DFT results

BaCuSb (P63/mmc); r2SCAN meta-GGA; energy of formation: -0.84 eV/atom
Cm2Mn2Ga (Immm); r2SCAN meta-GGA; volume: 21.9 Å³/atom
CsLi3Zn2Se4 (Imm2); HSE06 hybrid DFT; calculated band gap: 2.87 eV
chalcopyrite In0.5Ga0.5P; evGW0; calculated band gap: 2.08 eV; vs measured: In0.5Ga0.5P (phase not stated): band gap = 1.83 eV (p-type layer in tandem cell)
Ba2BN2H (Cmcm); r²SCANh; calculated band gap: 2.75 eV
Ti6O11 (Amm2); r²SCAN+U; energy of formation: -3.21 eV/atom; vs measured: Ti6O11 (P-1): formation enthalpy = -5248.1 kJ/mol (298 K)
TlMgCl3 (Pm-3m); HSE06 hybrid DFT; calculated least direct gap: 5.33 eV
Ta3PoI5 (P-1); r²SCAN+rVV10; energy of formation: -0.40 eV/atom
CrSbO4 (I41md); r²SCAN+U; volume: 10.8 Å³/atom
Sr2Pb2SmCu3O8 (P4/mmm); r2SCAN meta-GGA; spin polarisation of a current along its best direction: 0.0 %; largest altermagnetic splitting: 0.00 eV; mean altermagnetic splitting: 0.000 eV
CuFe2CrS5 (P21/m); r2SCAN meta-GGA; calculated least direct gap: 0.33 eV
Ba3CaP2Cl2 (Cm); G₀W₀@r²SCAN, before the exciton; calculated band gap by G0W0, before the exciton: 2.37 eV
B2TeSe2 (Cmcm); r²SCAN+rVV10; density: 4.24 g/cm³; energy above competing phases: 304 meV/atom; cohesive energy: 3.99 eV/atom
GeB2O5 (P-421m); GGA-PBE; volume: 17.6 Å³/atom
Ba2AgBSe4 (I-42m); GGA-PBE; net moment: 0.00 μB/atom
KMgBe3F9 (P-6c2); r²SCAN0; energy of formation: -3.65 eV/atom
Yb2Ti2O7 (Fd-3m); r2SCAN meta-GGA (remark: the magnetic order is undecided); largest atomic moment: 0.90 μB; magnetisation: 0.19 T; vs measured: ordered moment = 0.95 μB (for Yb, at 0.06 K, by neutron diffraction, on a powder)
ScOI (C2/m); r²SCAN+rVV10; net moment: 0.00 μB/atom
Ce2Co3Si5 (Ibam); r2SCAN meta-GGA; density: 6.55 g/cm³; energy above competing phases: -18 meV/atom; cohesive energy: 5.24 eV/atom; states at Fermi level: 0.36 per eV per atom
Na4Sr2SnAs4 (P63cm); HSE06 hybrid DFT; calculated band gap: 1.07 eV
LiClO4 (I-42m); HSEsol; energy of formation: -0.63 eV/atom; vs measured: LiClO4 (Pnma): formation enthalpy = -382.2 kJ/mol (298 K)
SrPbZr2S6 (Pmc21); r2SCAN meta-GGA; calculated band gap: 1.32 eV
BaMgBeP2 (P3m1); diffusion Monte Carlo on cohesion (with LDA's fixed nodes, against r²SCAN); correction by diffusion Monte Carlo to the cohesive energy: -0.20 eV per atom
AgBaTeF (P4/nmm); GGA-PBE; volume: 25.5 Å³/atom
CeMg2Si2 (P4/mmm); r2SCAN meta-GGA; largest atomic moment: 0.90 μB; magnetisation: 0.11 T; size of the spin polarisation at Fermi level: 61 %; lead of parallel spins over the best other order: -18 meV per magnetic atom
LuNi2B2 (I4/mmm); r2SCAN meta-GGA; net moment: 0.07 μB/atom
CaSiF6 (P312); HSE06 hybrid DFT; calculated least direct gap: 10.26 eV
LiBSe2 (I-42d); HSE06 hybrid DFT; calculated least direct gap: 2.83 eV
PtIBr (P-1); HSE06 hybrid DFT; calculated least direct gap: 2.11 eV
KMnO2 (Pmc21); r²SCAN+U+rVV10; density: 4.03 g/cm³
Y6Se11 (C222); r2SCAN meta-GGA; shear modulus: 44 GPa; Young's modulus: 112 GPa
MnO3Cl (Cmc21); GGA-PBE; density: 1.94 g/cm³; energy above competing phases: 14 meV/atom; cohesive energy: 3.93 eV/atom